Calculations on CsO3Cl [Pnma] with r2SCAN yield a theoretical energy band gap of 6.2 eV. Calculations on zirconium titanate [P-4m2] with GW (G0W0 from PBEsol) yield a theoretical energy band gap of 3.9 eV. As measured, ZrTiO4 (alloy, Pbcn) has a band gap of 3.65 eV (diffuse reflectance at room temperature).